| compound | space group | case | theory | remark | result | expt. |
|---|---|---|---|---|---|---|
| NbMoN2 | P-3m1 | P-3m1 order with 62% unlike pairs | PBEsol | - | calculated band gap E_g 0.00 eV | - |
| TiSnS4 | Imma | - | PBE | - | a-axis lattice constant 6.980 Å; lattice parameter b 7.435 Å; lattice parameter c 10.38 Å; mass density 3.633 g/cm³; average nearest-neighbor distance ⟨d_NN⟩ 2.482 Å; minimum first-shell distance around S 2.442 Å | - |
| HfSi3O8 | P3 | at 1.5 GPa | HSE06 | - | calculated band gap E_g 6.83 eV | - |
| CoRu2NiSi4 | Pm | - | PBE | - | formation enthalpy -0.53 eV atom⁻¹ | - |
| MgVCrO4 | C2/c | - | PBE+U | - | maximum spin magnetic moment on a single atom 2.920 Bohr magnetons | - |
| gallium selenide (GaSe) | - | isolated sheet | PBEsol | without LO-TO splitting | top zone-centre optical mode 312 cm⁻¹ | - |
| NbZn2 | Fd-3m | - | PBE | doubtful | density of states at the Fermi level 0.364 states/eV per atom | - |
| Ti3Mo3Co7 | R3m | -0.75% biaxial strain in the (11-20) plane | r²SCAN | - | perpendicular strain ε_⊥ along the (11-20) normal 0.547 % | - |
| HgZnSTe | P3m1 | +1.5% biaxial strain in the (0001) plane, other dimensions held | r²SCAN | - | average nearest-neighbor distance ⟨d_NN⟩ 2.552 Å; minimum first-shell distance around Hg 2.572 Å; longest Hg–X distance (X = first-shell neighbor) 2.842 Å | - |
| PtCoNiSi6 | Imm2 | - | MS2 | doubtful: it includes the strain energy of another functional's geometry | formation enthalpy -0.27 eV atom⁻¹ | - |
| PtFe5 | Cmmm | - | EAM (force field) | - | frequency of the lowest Γ-point optical mode (negative values denote imaginary frequencies) 92.45 cm⁻¹ | - |
| Cd3S2Se | P3m1 | -3% biaxial strain in the (0001) plane, other dimensions held | Stillinger-Weber (force field) | without LO-TO splitting | top zone-centre optical mode 391 cm⁻¹ | - |
| AgCuAl4 | P4/mmm | - | WC | - | electronic DOS in a window of about ±0.2 eV centered on the Fermi energy 0.307 states/eV per atom | - |
| CdSnO2 | P4mm | - | PBE+D3(BJ) | - | atomic volume 17.0 Å³ per atom | - |
| CaAl2HfO6 | Imm2 | at 12 GPa | HSE06@PBE | - | calculated direct band gap 6.073 eV | - |
| CoPtSi2 | P21 | +0.75% biaxial strain in the (010) plane | PBE | - | atomic volume 12.9 Å³ per atom | - |
| SmHfSi | I4/mmm | - | MACE-MPA-0 (machine-learned potential) | without LO-TO splitting | top zone-centre optical mode 254 cm⁻¹ | - |
| GeTiO3 | - | isolated sheet | PET-OMAD-S (machine-learned potential) | - | average in-plane Young's modulus of the sheet 115.6 N/m | - |
| diiron arsenide (Fe2As) | P4/nmm | spins alternating (100) planes | SCAN | - | electronic DOS in a window of about ±0.2 eV centered on the Fermi energy 0.867 states/eV per atom; maximum spin magnetic moment on a single atom 2.673 Bohr magnetons | Fe2As (P4/nmm): ordered moment = 1.28 μB (for Fe, 290 K, Fe I site) |
| PtPdGeSi | P21/m | - | PBE | - | a-axis lattice constant 5.743 Å; lattice parameter b 3.613 Å; lattice parameter c 6.173 Å; mass density 10.43 g/cm³; average nearest-neighbor distance ⟨d_NN⟩ 2.468 Å; cell angle beta (conventional cell) 90.34 ° | - |
| Sr2BiTaO6 | R-3 | +1% biaxial strain in the (0001) plane | PBEsol | - | ε(0) 115.6 | - |
| C54 titanium disilicide | Fddd | - | PBEsol | - | longest Ti–X distance (X = first-shell neighbor) 2.751 Å | - |
| LaYScBiO6 | Pm | - | MACE-MPA-0 (machine-learned potential) | - | formation enthalpy -2.94 eV atom⁻¹ | - |
| La3AlB | Pm-3m | - | PET-OMat-S (machine-learned potential) | - | v_L (polycrystal) 3.616 km/s; S-wave velocity of the polycrystalline material 1.793 km/s; Debye temperature Θ_D from the average sound velocity 193.8 K | - |
| Ru2Al3 | I4/mmm | - | r²SCAN | - | formation enthalpy -0.78 eV atom⁻¹ | - |
| rutile hafnium oxide | - | -3% uniaxial strain along [100] | PBEsol | without LO-TO splitting | top zone-centre optical mode 807 cm⁻¹ | unstrained HfO2 (P21/c): highest zone-centre phonon = 773 cm⁻¹ (Raman scattering) |
| TlAu2CrF6 | Fm-3m | - | r²SCAN | - | magnetic moment 0.00 μB/atom | - |
| RhCu2Al6 | I4/mmm | at 3 GPa | LDA | - | atomic volume 15.2 Å³ per atom | - |
| arsenic telluride (As2Te3) | - | isolated sheet, +1.5% uniaxial strain along a shortest lattice vector, other dimensions held | PBEsol | - | conduction band minimum below the vacuum level 4.28 eV | - |
| NiFe9 | P-6m2 | - | r²SCAN | - | atomic volume 11.9 Å³ per atom | - |
| La2Zr2O7 | Fd-3m | -3% uniaxial strain along [110], other dimensions held | PBEsol | - | average nearest-neighbor distance ⟨d_NN⟩ 2.135 Å; minimum first-shell distance around O 2.062 Å; longest O–X distance (X = first-shell neighbor) 2.312 Å | - |
| thallium iodide (TlI) | Fm-3m | - | GW (G0W0@PBE) | - | calculated direct band gap 3.299 eV | TlI (Cmcm): band gap = 2.8 eV |